NaBiWMoO₈ (space group #82) by HSE06 => theoretical minimum direct energy gap 4.28 eV, bandgap calculated with spin–orbit coupling (SOC) 3.35 eV, theoretical direct band gap with SOC 3.88 eV [expt.: NaBiWMoO8 (alloy, I41/a): band gap 3.24 eV (optical absorption)]
K₄InNp₃S₈ (space group #166) by r²SCAN+rVV10 => formation energy from the elements -1.72 eV/atom
EuGeBr₄ (space group #5) by HSE06 => theoretical minimum direct energy gap 2.51 eV
Ca2Ag5Zn2Al (space group P4/mbm) by r2SCAN => Bader volume averaged over Ca sites 14.0 Å³, Bader volume averaged over Ag sites 24.0 Å³, Bader volume averaged over Zn sites 16.2 Å³, Bader volume averaged over Al sites 14.7 Å³
Y2PdSn4 (space group Amm2) by r2SCAN => unscreened Drude plasma energy 3.79 eV, lowest unscreened intraband plasma energy over electric-field directions 2.51 eV, lowest plasmon energy ħω_pl 13.33 eV, solar energy absorption of an opaque layer 44 %, light transmittance τv of a 10 nm layer 21 %, width of the photon-energy range with hyperbolic dispersion 0.00 eV
Ba₂Ag₄Sb₃As (space group #115) by r²SCAN+rVV10 => bandgap calculated with spin–orbit coupling (SOC) 0.00 eV
Hf2RhGa2 (space group P4/mbm) by r2SCAN => shortest Ga–Ga bond length 2.48 angstrom, nearest-neighbour Rh–Ga distance 2.55 angstrom, nearest-neighbour Hf–Ga distance 2.69 angstrom
Y₂FeNi₃P₄ (space group #115) by r2SCAN => K0 141 GPa
CsLiPuBr₆ (space group #163) by r²SCAN+U => average Cs Bader charge 0.89 e, average Li Bader charge 0.92 e, average Pu Bader charge 2.12 e, average Br Bader charge -0.66 e
Y₄Te₃Se₄ (space group #12) by r²SCAN+rVV10 => theoretical bandgap 1.59 eV
ScPdAu (space group #107) by r2SCAN => unscreened Drude plasma energy 4.49 eV, lowest unscreened intraband plasma energy over electric-field directions 4.38 eV, lowest plasmon energy ħω_pl 10.89 eV, solar energy absorption of an opaque layer 50 %, light transmittance τv of a 10 nm layer 41 %, width of the photon-energy range with hyperbolic dispersion 0.00 eV
C₁₀H₁₈N₂O₈Zn (space group #14) by r²SCAN+SOC => r2SCAN+SOC band gap 3.38 eV